According to r²SCAN+rVV10, Pt$_{2}$SeS in P-4m2 has a V/N of 19.9 A^3/atom.
According to r²SCANh, La12Sb3AsO28 in C2/m has a V/N of 14.7 A^3/atom.
According to r2SCAN meta-GGA, Mn$_{3}$RuAl$_{4}$ in Pmma has a V/N of 13.7 A^3/atom.
According to r²SCAN+rVV10, RuO4 in P-43n has a V/N of 14.3 A^3/atom.
In the lab, Ba2InIrO6 (P-3m1) shows a volume of 14.56 Å³/atom (diffraction). According to r2SCAN meta-GGA, Ba$_{2}$InIrO$_{6}$ in P-3m1 has a V/N of 14.5 A^3/atom.
At the r2SCAN meta-GGA level, Y$_{6}$Ag$_{5}$Tl in Cmmm shows a V/N of 24.4 A^3/atom.
According to r2SCAN meta-GGA, AgZn$_{7}$Hf$_{8}$F$_{48}$ in P-1 has a V/N of 14.6 A^3/atom.
At the HSE06 hybrid DFT level, NaSrHfNbO$_{6}$ in F-43m shows a V/N of 13.1 A^3/atom.